InVMoO7 (R3m) by HSE06 => calculated least direct gap 4.79 eV
ordered Sr0.5Ca0.5F2 (P-6) by r2SCAN => calculated least direct gap 7.69 eV
RbInSn2Te6 (P1) by HSE06 => calculated least direct gap 1.66 eV
ScNiAs (F-43m) by HSE06 => calculated least direct gap 1.63 eV
RbLuHfO4 (P21/c) by HSEsol => calculated least direct gap 5.91 eV, density 8.55 g/cm³
TcO(SO4)·H2O (C2) by r2SCAN => calculated least direct gap 1.54 eV
barium zirconium borate (BaZr(BO3)2) (R-3m) by HSE06 => calculated least direct gap 5.76 eV, density 4.36 g/cm³, energy above competing phases 12 meV/atom
Mg6MnVS8 (Fm-3m) by PBE => calculated least direct gap 0.91 eV
ScVCl2F4 (P1) by r²SCANh => calculated least direct gap 2.56 eV, density 3.12 g/cm³
Sr2ZnZrO5 (Ima2) by HSE06 => calculated least direct gap 4.53 eV
PtSnS (R3) by HSE06 => calculated least direct gap 1.57 eV
NaAgAl2S4 (I-4) by HSEsol => calculated least direct gap 3.76 eV, density 3.02 g/cm³, energy above competing phases 12 meV/atom
MgBe4CdAs4 (R-3m) by HSE06 => calculated least direct gap 0.71 eV, density 4.38 g/cm³
Li2ZrTeO6 (R3) by PBE => calculated least direct gap 3.19 eV
Hg2PtI6 (P-1) by HSE06 => calculated least direct gap 1.98 eV
LiCu3ZrS4 (P-43m) by HSE06 => calculated least direct gap 3.22 eV, density 3.86 g/cm³, energy above competing phases 27 meV/atom
CuHgSBr (Pmma) by HSE06 => calculated least direct gap 1.95 eV
Cs2PbCl4 (I4/mmm) by HSEsol => calculated least direct gap 3.17 eV, calculated band gap with spin-orbit coupling 2.27 eV, density 3.80 g/cm³, energy above competing phases 20 meV/atom
Cs2SrSn4 (Cmcm) by r2SCAN => calculated least direct gap 1.06 eV
ScMoO3 (R3c) by r²SCAN+U => calculated least direct gap 3.42 eV
mercury(I) chloride (HgCl) (P62) by r²SCAN+rVV10 => calculated least direct gap 3.23 eV
Sr2ZnO2Cl2 (I4/mmm) by HSE06 => calculated least direct gap 5.09 eV
Cs3SbSe3 (P213) by r²SCAN+rVV10 => calculated least direct gap 2.56 eV
CoMoBr6 (P1) by r²SCAN+U+rVV10 => calculated least direct gap 0.63 eV
Rb2HgPdCl6 (I4/mmm) by HSE06 => calculated least direct gap 2.16 eV, calculated band gap with spin-orbit coupling 1.87 eV
Na3Cr3TiO8 (R-3m) by r²SCAN+U => calculated least direct gap 2.77 eV
silver(I) fluoride (AgF) (Pm-3m) by HSE06 => calculated least direct gap 2.33 eV, density 7.68 g/cm³, energy above competing phases 49 meV/atom [experiment: AgF (Fm-3m): smallest direct gap = 4.63 eV (single crystal, direct transition at zone centre), density = 7.076 g/cm³ (293 K)]
LiSrSb (Pnma) by HSEsol => calculated least direct gap 1.12 eV, calculated band gap with spin-orbit coupling 0.95 eV, density 4.50 g/cm³, energy above competing phases -87 meV/atom
NeTl2Ca3O4 (R-3m) by HSE06 => calculated least direct gap 3.00 eV
rock-salt nickel(II) oxide by r²SCAN+rVV10 => calculated least direct gap 2.60 eV [experiment: NiO (R-3m): band gap = 3.5 eV (4 K, optical reflectivity)]
sulvanite Cu3NbTe4 (P-43m) by HSEsol => calculated least direct gap 2.04 eV, calculated band gap with spin-orbit coupling 1.44 eV, density 6.39 g/cm³, energy above competing phases -68 meV/atom
tetragonal TlS (I4/mcm) by HSEsol => calculated least direct gap 1.33 eV, calculated band gap with spin-orbit coupling 1.10 eV, density 7.70 g/cm³, energy above competing phases 8 meV/atom [experiment: band gap = 0.94 eV (thermal gap from electrical transport), density = 7.61 g/cm³ (tetragonal); TlS (TlS II, α-NaFeO2 type, R-3m): optical gap = 1.0 eV (298 K, high-pressure phase retained at ambient pressure, uncertainty 0.1 eV, optical absorption)]